Simulation summary

compound  space group  observed  functional  result
Sr<sub>4</sub>Zn  I4/mmm  -  HSE  E<sub>f</sub> -0.04 eV/atom
SrRu2O6  P-31m  band gap 0.4 eV (single crystal, 10 K, Ru L3 RIXS)  DFT-LDA  calculated energy gap 0.00 eV